[GGA-PBEsol] ordered Mg0.2Cd0.8S (I-4, #82): lowest Γ-point phonon frequency excluding acoustic modes (imaginary reported as negative) = 58.56 1/cm, mean clamped-ion dielectric constant = 5.751, mean κ_lat (T = 300 K) = 8.327 W/m·K, in-plane (⊥ c) lattice thermal conductivity at room temperature = 8.602 W/m·K, c-axis component of the lattice thermal conductivity tensor at room temperature = 7.778 W/m·K, directionally averaged lattice thermal conductivity at room temperature without isotope scattering = 8.539 W/m·K
[HSE06 hybrid DFT] ordered CsSnCl2.5I0.5 (Amm2, #38), (001) in-plane biaxial strain of -1%: longest Cs–X distance (X = first-shell neighbor) = 3.932 angstrom, strain along the (001) plane normal = 0.564 %
[r2SCAN+rVV10] PbBi2SnO6 (R3): calculated minimum direct band gap = 2.658 eV
[PBE0-1/3] HgAlSe (P-6m2): calculated band gap = 1.27 eV
[r2SCAN meta-GGA] VRu2 (Immm, #71): lowest Γ-point phonon frequency excluding acoustic modes (imaginary reported as negative) = 81.41 1/cm
[r2SCAN meta-GGA] wurtzite AlP: compression modulus = 91 GPa; vs experiment: AlP (F-43m): bulk modulus = 95 GPa
[HSE06 hybrid DFT] BeCd3Te4 (P3m1, #156): calculated band gap = 1.81 eV
[r2SCAN meta-GGA] Ga4SiGe3O14 (R-3m): mean clamped-ion dielectric constant = 4.291, zero-frequency electronic refractive index (directional average) = 2.071
[BEEF-vdW] SrRhSn (P4/nmm, #129): ΔH_f = -0.61 eV atom⁻¹
[r2SCAN meta-GGA] half-Heusler LiZnP, P = 3 GPa: atomic volume = 14.9 Å3/atom; vs experiment: LiZnP (F-43m) at ambient pressure: volume = 16.08 Å³/atom (diffraction)
[OFR2] Ti3RePt2 (P4/mmm, #123): ΔH_f = -0.78 eV atom⁻¹
[WC] 9R-BaRuO3 (R-3m), +0.8% uniaxial strain along [0001]: calculated band gap = 0.00 eV